First-principles data

Crystal & Space group & Case & Theory & Remark & Volume per atom [Å³/atom] & experimental value \\
\hline
FeNi2TeO6 & R3 & - & PBE & not the ground state & 11 & - \\
diamond (carbon) & - & (111) biaxial strain, ε = +1% & PBEsol & - & 6 & unstrained C (Fd-3m): volume 5.67 Å³/atom (313 K, diffraction) \\
MoW$_{2}$Si$_{4}$Ge$_{2}$ & C2 & - & PBE & - & 14 & - \\
hcp metallic silver & - & (0001) biaxial strain, ε = +3% & PBEsol & - & 17 & unstrained Ag (P63/mmc): volume 17.81 Å³/atom (diffraction) \\